{"formula": "K2AgVSe4", "sg": "Fddd", "expt.": "volume = 28.67 Å³/atom (diffraction)", "xc": "PBE", "cell volume per atom [Å3/atom]": 30.2}
{"formula": "YInTe2", "sg": "R3m", "xc": "r2SCAN+rVV10", "enthalpy of formation [eV/atom]": -1.12}
{"formula": "CaMgZnAs2", "sg": "P3m1", "xc": "r2SCAN", "calculated minimum direct band gap [eV]": 1.23}
{"formula": "CsZnSb", "sg": "P63/mmc", "xc": "r2SCAN", "cell volume per atom [Å3/atom]": 36.6}
{"formula": "XA-type Fe2CoSi", "xc": "PBE", "cell volume per atom [Å3/atom]": 11.0}
{"formula": "Na2AuBi", "sg": "Cmcm", "xc": "PBE", "calculated minimum direct band gap [eV]": 0.33}
{"formula": "MnCrCl6", "sg": "C2", "xc": "r2SCAN+U", "enthalpy of formation [eV/atom]": -1.32}
{"formula": "NaBeP", "sg": "P63/mmc", "xc": "PBE", "crystallographic density Dx [g cm⁻³]": 2.01, "energy above the convex hull of competing phases [meV per atom]": -133, "cohesion energy [eV/atom]": 3.24}
{"formula": "HfVF6", "sg": "Fm-3m", "xc": "HSE06", "calculated minimum direct band gap [eV]": 4.01}
{"formula": "α-lead difluoride", "expt.": "density = 8.44 g/cm³ (orthorhombic, 298 K), cohesive energy = 244.2 kcal/mol (PbCl2 type)", "xc": "r2SCAN", "crystallographic density Dx [g cm⁻³]": 8.39, "energy above the convex hull of competing phases [meV per atom]": 25, "cohesion energy [eV/atom]": 4.06}
{"formula": "Cu4Au3", "sg": "R-3m", "xc": "r2SCAN", "crystallographic density Dx [g cm⁻³]": 13.72, "energy above the convex hull of competing phases [meV per atom]": 147, "cohesion energy [eV/atom]": 3.60, "DOS(EF) [per eV per atom]": 0.30}
{"formula": "thallous fluoride", "sg": "Pbcm", "xc": "HSE06", "calculated bandgap energy [eV]": 4.18}
{"formula": "Gd2LuSi2H4", "sg": "Cmmm", "xc": "r2SCAN", "modulus of rigidity (G) [GPa]": 64.1, "tensile modulus [GPa]": 154}
{"formula": "H30Si14C6O25", "sg": "P-6", "xc": "r2SCAN+rVV10", "enthalpy of formation [eV/atom]": -1.60}
{"formula": "KLi2P", "sg": "R-3m", "xc": "HSE06", "calculated bandgap energy [eV]": 1.32}
{"formula": "cobalt(II) pyroarsenate", "sg": "Amm2", "expt.": "Co2As2O7 (P-1): volume = 11.81 Å³/atom (295 K, diffraction)", "xc": "r2SCAN+U", "cell volume per atom [Å3/atom]": 13.4}
{"formula": "BaTe2O7", "sg": "Imma", "xc": "PBE", "net magnetization [μ_B/atom]": 0.00}
{"formula": "Li2WO4·H2O", "sg": "P2/c", "xc": "r2SCAN+rVV10", "net magnetization [μ_B/atom]": 0.00}
{"formula": "grimaldiite (chromium(III) oxyhydroxide)", "sg": "R-3m", "expt.": "CrO2H (bracewellite, Pnma): density = 4.286 g/cm³ (calculated from X-ray cell)", "xc": "r2SCAN+rVV10", "crystallographic density Dx [g cm⁻³]": 4.21, "cohesion energy [eV/atom]": 4.90}
{"formula": "CdMnGa4S8", "sg": "P-4", "xc": "r2SCAN+rVV10", "net magnetization [μ_B/atom]": 0.00}
{"formula": "CsCrP2S7", "sg": "C2", "xc": "r2SCAN", "crystallographic density Dx [g cm⁻³]": 2.72, "energy above the convex hull of competing phases [meV per atom]": -24, "cohesion energy [eV/atom]": 3.62}
{"formula": "NaCdVO4", "sg": "Cmcm", "xc": "r2SCAN", "calculated minimum direct band gap [eV]": 3.56}
{"formula": "27R-carborundum", "expt.": "volume = 10.34 Å³/atom (27-layer polytype, diffraction)", "xc": "r2SCAN", "cell volume per atom [Å3/atom]": 10.3}
{"formula": "Sr2Ni2O5", "sg": "Ima2", "xc": "r2SCAN", "enthalpy of formation [eV/atom]": -1.94}
{"formula": "Gd3Ni3Bi4", "sg": "I-43d", "xc": "PBE", "cell volume per atom [Å3/atom]": 23.4}
{"formula": "Li3Sc3Nb2C4", "sg": "R-3m", "xc": "r2SCAN", "cell volume per atom [Å3/atom]": 15.7}
{"formula": "ScNbCo2Sb2", "sg": "P-4m2", "xc": "PBE", "enthalpy of formation [eV/atom]": -0.62}
{"formula": "WRe2Al", "sg": "Fm-3m", "xc": "r2SCAN", "B0 [GPa]": 303}
{"formula": "VWO4", "sg": "I41md", "xc": "r2SCAN+rVV10", "enthalpy of formation [eV/atom]": -2.46}
{"formula": "Sc5ZnGa2", "sg": "R-3m", "xc": "r2SCAN", "enthalpy of formation [eV/atom]": -0.42}
{"formula": "CsRuO3", "sg": "P63/mmc", "xc": "r2SCAN+rVV10", "cell volume per atom [Å3/atom]": 18.0}
{"formula": "CsRb2YBr6", "sg": "Pc", "xc": "HSE06", "calculated bandgap energy [eV]": 5.80}